MnC6O2N10H8 (Aea2): theory against experiment

Volume
- calculated, r²SCAN+rVV10: 9.39 Å³/atom
- experiment: 9.71 Å³/atom (113 K, diffraction)